compound, symmetry, case, functional, remark, result, lab value
Ni2GeSi, P21, "(001) surface, 4.6 Å film", DFT (LDA), -, work function φ 4.85 eV, -
CaMnSi, P4/nmm, -, DFT-PBEsol, -, density of electronic states g(E) within roughly 0.4 eV on either side of the Fermi level 0.716 states/eV per atom; spin polarisation of the electronic states near the Fermi level -15.19 %; maximum local spin moment 1.904 Bohr magnetons, "ordered moment 3.27 μB (powder, for Mn, neutron diffraction)"
Ga3AlAs4, Cm, -, DFT-PBEsol, -, lattice parameter a 13.20 Å; unit-cell parameter b 8.030 Å; unit-cell edge length c 9.578 Å, -
dhcp Al, P63/mmc, "(0001) surface, 6.9 Å film", DFT-r2SCAN, -, average nearest-neighbor distance ⟨dNN⟩ 2.822 Å; slab thickness between the outermost nuclei 4.611 Å; min. internuclear distance 2.822 Å, -
Si6CGe5, Cm, "Al substituting for Si (site 3 of 6), 1 in 18", DFT-PBEsol, doubtful: it includes the strain energy of another functional's geometry, substitution energy E_sub 0.34 eV, -
tetragonal Ga2Zn2Ba, No. 129, -, PET-OMat-S (machine-learned potential), without LO-TO splitting, highest phonon wavenumber at q = 0 (without LO–TO splitting) 161 cm^-1, -
LiCrRu2, Fm-3m, -, DFT-r2SCAN, -, density of electronic states g(E) within roughly 0.4 eV on either side of the Fermi level 0.719 states/eV per atom, -
HfSn4S10, C2/m, "sheet, 2 layers", DFT (LDA), "doubtful: the k-mesh, or the interpolation on it, may be too coarse", E_vac − E_VBM 6.81 eV, -
trigonal ordered In0.5Al0.5P0.5As0.5, No. 156, -, GFN1-xTB (tight binding), -, volume per atom 23.6 Å³/atom, -
MnPdNiAl, P4mm, -, DFT-PBE, -, bulk modulus 146 GPa, -
triclinic ordered Ga0.2Al0.8As0.2Sb0.8, No. 1, "Pb-on-Al substitution (site 1 of 4), 1 in 12", DFT-PBE, -, theoretical gap between the highest occupied and lowest unoccupied levels 0.000 eV, -
rhombohedral ScSbSe2Te, No. 160, -, MACE-MPA-0+D3(BJ) (machine-learned potential), -, G_Hill 20.75 GPa; polycrystalline Young's modulus (Hill) 51.64 GPa; c11 70.29 GPa; c12 15.46 GPa; c13 16.46 GPa; c33 65.86 GPa, -
FeB-type TiSi, Pnma, "(001) surface, 4.9 Å film", DFT-PBEsol, -, density of electronic states g(E) within roughly 0.2 eV on either side of the Fermi level 1.138 states/eV per atom, -
tetragonal ordered Ge0.5Si0.5C, No. 115, "Sb-on-Ge substitution, 1 in 8", DFT (LDA), doubtful: it includes the strain energy of another functional's geometry, substitution energy E_sub 3.02 eV, -
(010)-oriented orthorhombic ordered Hf0.5Ti0.5N surface, No. 59, 8.8 Å film, WC, doubtful: it includes the strain energy of another functional's geometry, surface energy σ 1.63 J m-2, -
rhombohedral Hf2CO, No. 166, "neutral vacant O site, 28-atom cell, from the pure elements", DFT-r2SCAN, doubtful, defect formation energy 4.70 eV, -
monoclinic SnNbS4, No. 12, -, PBE+D3(BJ), -, volume per atom 21.0 Å³/atom, -
(110)-oriented gallium(III) phosphide surface, -, 17.3 Å film, DFT-PBE, -, E_vac − E_VBM 5.34 eV, "ionisation energy 5.98 eV (single crystal, (110) face, 1x1 surface)"
(100)-oriented rutile chromium dioxide surface, -, 6.6 Å film, DFT-PBEsol, -, surface energy σ 1.19 J m-2, -
(100)-oriented orthorhombic CSi2 surface, No. 44, 4.8 Å film, DFT-PBE, -, surface energy σ 1.78 J m-2, -
Cs2SiF6, Fm-3m, "neutral Cu interstitial, 36-atom cell, from the pure elements", DFT-PBEsol, -, defect formation energy 4.08 eV, -
monoclinic AgKO2, No. 14, -, GW (G₀W₀@PBEsol), -, theoretical energy band gap 1.71 eV, -
CaFCl, P63/mmc, "(11-20) surface, 7.8 Å film", DFT-PBE, -, average nearest-neighbor distance ⟨dNN⟩ 2.432 Å; slab thickness between the outermost nuclei 6.358 Å; min. internuclear distance 2.139 Å, -
BiSbSeTe2, -, "neutral Sb-on-Bi antisite in a sheet, 35-atom cell", DFT-HSE06, doubtful, E_vac − E_CBM 4.43 eV, -
CdIn2Se4, I-42m, "(101) surface, 15.9 Å film", HSE06@PBE, -, E_vac − E_VBM 6.38 eV, -
HfTaTi2O8, Cmm2, -, DFT-r2SCAN, -, magnetic moment 0.08 μB/atom, -
trigonal Hf5TaCN5, No. 156, -, DFT-r2SCAN, -, lattice parameter a 3.209 Å; unit-cell edge length c 15.57 Å, -
cubic ordered Ba0.75Sr0.25O, No. 221, "neutral vacant Sr site, 32-atom cell", DFT-PBE, -, average outward movement of the atoms coordinating the defect site 0.305 Å; maximum host-atom displacement 0.305 Å, -
TaNbP2, Pmm2, -, MACE-MPA-0 (machine-learned potential), -, bulk modulus 211 GPa, -
trigonal ordered In0.25Ga0.75Se0.5S0.5, No. 156, "Sb-on-S substitution (next to 3 Ga), 12.5% Sb", PBE+D3(BJ), -, "lattice parameter a 3.799 Å; ⟨dNN⟩ (dopant site, 3-fold coordination) 2.592 Å", -
B2PN, P-4m2, "Se substituting for P, 1 in 8", PBE+D3, doubtful, net spin magnetisation per cell 0.011 Bohr magnetons; maximum local spin moment 0.000 Bohr magnetons, -
(100)-oriented tetragonal TaTiO4 surface, No. 119, 5.9 Å film, DFT-PBE, -, average nearest-neighbor distance ⟨dNN⟩ 1.918 Å; slab thickness between the outermost nuclei 5.022 Å; min. internuclear distance 1.817 Å, -